First-principles data

We ran PET-MAD-S 1.6 (machine-learned potential) on Pb2Zr3O8 (C2/m) (+1.5% biaxial strain in the (010) plane) and found that its V/N is 16.5 Å³ per atom. When Bi2Se3S (Cm) is calculated with HSE06+D3, the V/N is 27.0 Å³ per atom. When Si₂CO₆ (C2) ((001) plane strained biaxially by +1%) is calculated with r2SCAN+D3(BJ), the V/N is 10.3 Å³ per atom. When In₅SnSb₂AsTe (P1) ((001) plane strained biaxially by +2%) is calculated with PBEsol, the V/N is 34.4 Å³ per atom. When Nb₃SbC (Cmcm) is calculated with PBEsol, the V/N is 15.9 Å³ per atom. When Cd4Cu2S5O (C2/m) (at 2.5 GPa) is calculated with MACE-MPA-0 (machine-learned potential), the V/N is 17.8 Å³ per atom. When Ag₂TiBr₆ (R3̄) is calculated with r2SCAN+rVV10, the V/N is 26.7 Å³ per atom. We ran LDA on cinnabar-type mercury selenide (P3₂21) (2 GPa) and found that its V/N is 23.2 Å³ per atom. Experiment gives HgSe (F-43m) at ambient pressure a volume of 28.15 Å³/atom (diffraction). We ran PBEsol on V₂Mn₃Au (P6₃/mmc) and found that its V/N is 12.6 Å³ per atom. We ran r²SCAN on HfTi₃V₈N₄ (I4mm) and found that its V/N is 12.0 Å³ per atom. We ran r2SCAN+rVV10 on tetragonal lead(II) oxide and found that its V/N is 19.8 Å³ per atom. Measurements on it find a volume of 19.63 Å³/atom (78 K, diffraction). We ran HSE06+D3 on Hf₂TeOH₂Br₂ (Pm) and found that its V/N is 19.3 Å³ per atom. We ran r²SCAN on CaMn₂N₃ (Cmcm) and found that its V/N is 12.8 Å³ per atom. We ran PBEsol on Hf₅WZn₂ (I4/mmm) (remark: doubtful: it relaxed to a cell whose proportions differ from the given one's by over 8%) and found that its V/N is 18.5 Å³ per atom. We ran PET-OMAD-S (machine-learned potential) on HfV2C2 (R-3m) and found that its V/N is 11.3 Å³ per atom. We ran r²SCAN on CsPbCO₃F (P6̄m2) and found that its V/N is 18.1 Å³ per atom. In experiments on it, the volume is 18.35 Å³/atom (293 K, diffraction). We ran r2SCAN+D3(BJ) on PNO2F6 (C2/m) (-1% biaxial strain in the (001) plane) and found that its V/N is 11.2 Å³ per atom. We ran SCAN+rVV10 on Na₂SnBr₄ (Cmmm) and found that its V/N is 29.6 Å³ per atom. We ran r2SCAN+D3(BJ) on C4H4N8O2 (P21/c) (at 3 GPa) and found that its V/N is 8.7 Å³ per atom. When C4H4N8O2 (P21/c) at ambient pressure is measured, the volume is 10.03 Å³/atom (153 K, diffraction). When Sc2PtAl4Ge2 (I4/mmm) is calculated with PBEsol, the V/N is 17.7 Å³ per atom. When Sc₃SbIn₂F₁₄ (Imm2) (10 GPa) is calculated with CHGNet 0.3.0 (machine-learned potential), the V/N is 13.8 Å³ per atom. When FeAg₁₂In₃ (P4/mmm) is calculated with PBEsol, the V/N is 17.2 Å³ per atom. When Pt₃SSe₅ (P31m) (under uniaxial strain of +0.5% in the [112̄0] direction) is calculated with rev-vdW-DF2, the V/N is 20.3 Å³ per atom. We ran PBEsol on manganese aluminum boride MAB phase (under uniaxial strain of +2% in the [001] direction) and found that its V/N is 8.9 Å³ per atom. When unstrained Mn2AlB2 (Cmmm) is measured, the volume is 9.35 Å³/atom (diffraction). When Ag₇Sn (Fmmm) is calculated with HSE06, the V/N is 18.4 Å³ per atom. When MgZrPd2 (P63/mmc) is calculated with LDA, the V/N is 17.1 Å³ per atom. We ran PBEsol on Mg₄Hg₂STe₅ (P3m1) (1 GPa) and found that its V/N is 24.7 Å³ per atom. When HfAl2F8 (C2/m) is calculated with HSE06, the V/N is 13.5 Å³ per atom. We ran GFN1-xTB (tight binding) on In₃BP₄ (Amm2) and found that its V/N is 22.7 Å³ per atom. When IGZO (R3m) ((112̄0) plane strained biaxially by -3%) is calculated with PBEsol, the V/N is 11.4 Å³ per atom. When Cd₃SeTe₂ (I4/mmm) (3 GPa) is calculated with r²SCAN, the V/N is 25.4 Å³ per atom. We ran r²SCAN on PbMg₂Se₂Te (Immm) (under uniaxial strain of +2.25% in the [001] direction) and found that its V/N is 26.2 Å³ per atom.